Calculated properties

When Cd1 O4 Si1 Zn1 [I212121, No. 24] is calculated with DFT (PBEsol), the computed direct band gap is 2.16 eV. We ran r2SCAN meta-GGA on LiPN2 [I-42d] and found that its V/N is 9.3 Å^3/atom. In experiments on LiPN2 (I-42d), the volume is 9.31 Å³/atom (diffraction). When the (010) surface of Bi1 Cl1 Hg1 O2 [Cmcm, No. 63] is calculated with r2SCAN+rVV10, the semi-local DFT ionization potential (IP) is 6.51 eV and the semilocal EA is 5.66 eV. We ran r2SCAN+rVV10 on the cesium palladium antimonide CsPd4Sb4 [P2/m, No. 10] and found that its net spin moment is 0.00 μ_B/atom. When the barium nickel silicide Ba2NiSi [Cmcm, No. 63] is calculated with r2SCAN meta-GGA, the E_f is -0.26 eV per atom. We ran r2SCAN+rVV10 on the (01-11) surface of Ce1 H1 N3 Th1 [P3m1, No. 156] (remark: may be polar) and found that its specific surface energy is 0.99 J m-2. When Ge1 In1 O6 Ta1 [P312, No. 149] is calculated with HSE06 hybrid DFT, the computed direct band gap is 4.49 eV. When the (0001) surface of vanadium aluminum boride V2AlB5 [R-3m, No. 166] is calculated with r2SCAN meta-GGA, the specific surface energy is 1.15 J m-2. When BaI2·H2O [Pnma, No. 62] is calculated with r2SCAN meta-GGA, the V/N is 25.4 Å^3/atom. We ran r2SCAN meta-GGA on CsHg intermetallic [R-3m, No. 166] and found that its computed bandgap energy is 0.00 eV. We ran rev-vdW-DF2 on S1 Se1 Ta1 [P3m1, No. 156] and found that its crystal density is 7.80 g/cm^3, its energy relative to competing phases is 5 meV atom⁻¹ and its Fermi-level density of states is 0.88 per eV per atom. We ran r2SCAN meta-GGA on the (21-31) surface of Zr5Ga4 intermetallic [P63/mcm, No. 193] and found that its specific surface energy is 1.80 J m-2.